DFT results

Y3GaO6 (R-3) (no spin) was studied in r2SCAN meta-GGA, where its calculated band gap equals 4.84 eV. In the lab, Y3GaO6 (Cmc21) shows a band gap of 5.49 eV (powder, UV-visible absorption).

Within r2SCAN+rVV10, HfSeS (P3m1) is found to have a bulk modulus of 37 GPa.

Within r2SCAN meta-GGA, a (111)-oriented ZrAuIn surface (F-43m) (remark: may be polar) is found to have a surface energy of 1.46 J/m².

MgHgTe2 (R3m) was studied in perturbation theory (r2SCAN), where its electronic permittivity, as AMSET was given it equals 8.5.

Rh5Pt4 (I4/mmm) was studied in r2SCAN meta-GGA, where its net moment equals 0.00 μB per atom.

Ba3CrO5 (I4/mcm) was studied in r2SCAN+U, where its density equals 5.81 g/cm³ and its energy above competing phases equals -9 meV/atom.

Sc3Ni3Zn (Cmcm) was studied in linear response in r2SCAN, where its electron-phonon coupling λ equals 0.32.

Within r2SCAN+rVV10, Ca4Ge4O11 (P1) is found to have a shear modulus of 77 GPa and a Young's modulus of 191 GPa.

PdGeSe (P213) was studied in DFT-LDA, where its net moment equals 0.00 μB per atom.

a (121)-oriented ZrWMo surface (Imma) was studied in r2SCAN meta-GGA, where its work function equals 3.87 eV.

Within HSE06 with spin-orbit coupling where it matters, at 300 K, ZnIn2GeP4 (I-42m) is found to have a density-of-states mass of the electrons in HSE06 of 0.37 mₑ.

FeRh4Si2 (R-3m) was studied in r2SCAN meta-GGA, where its width of the hyperbolic range of photon energy equals 0.00 eV, its chroma C* equals 6, its lightness L* equals 79, its redness a* equals -2, its yellowness b* equals 5 and its least plasma energy over polarisations equals 3.92 eV.

NaSr3TaO6 (R-3c) was studied in the Bethe-Salpeter equation for an X-ray absorption spectrum (on r2SCAN's bands), where its cross-section at the first peak of the O K edge by the Bethe-Salpeter equation equals 1.33 Mb.

Mg3TaIr4 (P4/mmm) was studied in r2SCAN meta-GGA, where its bulk modulus equals 193 GPa.

Within DFT (PBEsol), CsCl-type ScZn is found to have a shear modulus of 48 GPa and a Young's modulus of 121 GPa.

Within r2SCANh, Mg2ZnTe3 (Cc) is found to have a net moment of 0.00 μB per atom.

MgIrBr6 (C2) was studied in r2SCAN meta-GGA, where its volume equals 28.7 Å³ per atom.

Within Boltzmann equation in r2SCAN+U, with O's mass set to 27, mcconnellite (CuCrO2) (temperature: 300, mass of: O, mass: 27.0) (remark: without scattering by spins) is found to have a mean lattice thermal conductivity at 300 K by the Boltzmann equation in r2SCAN+U, with one element's mass changed of 55.16 W/(m K), a lattice thermal conductivity in its best direction at 300 K by the Boltzmann equation in r2SCAN+U, with one element's mass changed of 56.17 W/(m K), a lattice thermal conductivity in its worst direction at 300 K by the Boltzmann equation in r2SCAN+U, with one element's mass changed of 54.66 W/(m K), a ratio of the best direction's lattice thermal conductivity to the worst's at 300 K by the Boltzmann equation in r2SCAN+U, with one element's mass changed of 1.03, a mean lattice thermal conductivity with one isotope of each element at 300 K by the Boltzmann equation in r2SCAN+U, with one element's mass changed of 56.65 W/(m K) and a lattice thermal conductivity along a at 300 K by the Boltzmann equation in r2SCAN+U, with one element's mass changed of 54.66 W/(m K).

Ir3Ge7 (Im-3m) was studied in r2SCAN, Reuss's bound at 300 K, where its Reuss bulk modulus at 300 K by r2SCAN equals 154.4 GPa.

Within r2SCAN, for the best-conducting or the mean polarisation, Ta3Si2 (P4/mbm) (remark: above a zero of ε1 at 1.37 eV that is too damped to count) is found to have an energy of the lowest plasmon for the best-conducting or the mean polarisation of 21.29 eV.

Mg3VO4 (Pm-3m) was studied in r2SCAN+U, where its shear modulus equals 128 GPa and its Young's modulus equals 307 GPa.

BeCdSn2P4 (I-4) was studied in r2SCANh (remark: without LO-TO splitting), where its top optical phonon equals 523 cm⁻¹.

Ir3Sn5 (P21/c) was studied in r2SCAN meta-GGA, where its energy of formation equals -0.21 eV per atom.

Hg2GeSiP4 (I-4) was studied in r2SCAN meta-GGA, where its electron-phonon coupling λ with 0.05 holes per atom in r2SCAN equals 0.344, its logarithmic mean energy of the phonons that couple with 0.05 holes per atom in r2SCAN equals 15.4 meV, its superconducting temperature by anisotropic theory with 0.05 holes per atom in r2SCAN equals 0.3 K and its superconducting temperature with 0.05 holes per atom in r2SCAN equals 0.2 K.

hcp Pr was studied in r2SCAN meta-GGA, where its volume equals 37.0 Å³ per atom. Experiment gives it a volume of 34.51 Å³/atom (diffraction).

Within r2SCAN meta-GGA, the (011) surface of Zr2Ni6Cu (C2/m) (no spin) is found to have a work function of 4.20 eV.

Ti3GeN (Cmcm) was studied in r2SCAN with the coupling to phonons, where its Sommerfeld coefficient γ in r2SCAN, with any correction for spin-orbit coupling equals 7.17 mJ/(mol K²).

Within r2SCAN+rVV10, CsAs2Te4 (P-1) is found to have a net moment of 0.00 μB per atom.

Sr3MoO6 (Cmc21) (no spin) was studied in r2SCAN meta-GGA, where its density equals 4.15 g/cm³ and its cohesive energy equals 5.56 eV/atom.

SrRuO3 (Pnma) was studied in r2SCAN, with independent particles, where its film's extinction coefficient k at 365 nm equals 1.50 and its film's refractive index n at 365 nm equals 2.26.

NiV3O8 (P1) was studied in Boltzmann equation in r2SCAN+U (remark: without scattering by spins), where its ratio of the best direction's lattice thermal conductivity to the worst's at 300 K by the Boltzmann equation in r2SCAN+U equals 1.28, its lattice thermal conductivity in its worst direction at 300 K by the Boltzmann equation in r2SCAN+U equals 4.27 W/(m K), its mean lattice thermal conductivity at 300 K by the Boltzmann equation in r2SCAN+U equals 4.81 W/(m K) and its mean lattice thermal conductivity in r2SCAN+U at 300 K in grains of 50 nm equals 3.0 W/(m K).

Sc6MoO12 (R-3) was studied in r2SCAN meta-GGA, where its volume equals 11.3 Å³ per atom.